DFT results

compound  symmetry  case  measured  functional  result
CaNH  R3m  gap: HSE06, wavelength: 589, thickness: 500  -  an independent-particle absorption spectrum (r2SCAN, shifted to HSE06's gap)  Abbe number 21.5
AuSiSb  R3m  -  -  r2SCAN meta-GGA  V/N 28.1 Å^3/atom
Li2HfCl6  R-3  -  -  the Bethe-Salpeter equation (on r2SCAN's bands)  total oscillator strength f_tot of the first bright exciton 0.15 per nm³; energy of the lowest singlet exciton relative to the lowest triplet 234.3 meV; polarization-maximized oscillator strength of the lowest bright excitonic transition 0.2 per nm³; Bethe-Salpeter binding energy E_b of the first singlet exciton 1.852 eV; energy separation from S_1 to the first bright excitonic state 81 meV; energy of the first non-dark singlet exciton relative to the lowest singlet 81 meV
Sc5Ru3  P63/mcm  -  -  r2SCAN+rVV10  spin polarization of the current (negative for minority spin) 0.0 %; v_F (rms) 2.73 10⁵ m/s; minimum plasma frequency over all directions 2.16 eV; ρλ 21.3 10⁻¹⁶ Ω m²; ρλ figure of merit along the optimum axis 12.5 10⁻¹⁶ Ω m²; ρ_0λ along the worst transport axis 33.0 10⁻¹⁶ Ω m²
6H-Ba3SrTa2O9  -  -  -  r2SCAN+rVV10  computed E_g 4.63 eV
Cs2TiSe3  Cmcm  -  -  r2SCAN+rVV10  V/N 34.3 Å^3/atom
LaAlH6  R-3m  -  -  r2SCAN+rVV10  magnetic moment per atom 0.00 μB per atom
LiTe2  P-3m1  -  -  r2SCAN meta-GGA  formation energy per atom -0.26 eV per atom
CsSbAsF7  P-1  -  -  r2SCAN meta-GGA  V/N 19.4 Å^3/atom
SnWO4  Cc  -  -  r2SCAN meta-GGA  r2SCAN electronic dielectric constant 5.96
ZrNbSb  I4/mmm  -  -  r2SCAN meta-GGA  V/N 21.2 Å^3/atom
orthorhombic PdSi  -  -  volume = 14.51 Å³/atom (diffraction)  r2SCAN meta-GGA  V/N 14.8 Å^3/atom
MgPtSn  P-62m  -  -  r2SCAN meta-GGA  α_sol (flat surface) 34 %; plasmonic FOM (−Re ε/Im ε) at 633 nm 0.59; reflectance at 633 nm 67 %; visible light transmission (VLT) at 10 nm film thickness 30 %; polarization contrast in reflectance at 633 nm 7 points
YAlC  Cmcm  -  -  DFT (PBEsol)  phonon-limited (1/ρ)(dρ/dT) at T = 300 K 0.46 % per K
Nb2GeB2  P-6m2  -  -  r2SCAN meta-GGA  V/N 12.4 Å^3/atom
LaTaON2  C2  -  -  r2SCAN meta-GGA  ΔE vs. competing phases 24 meV atom⁻¹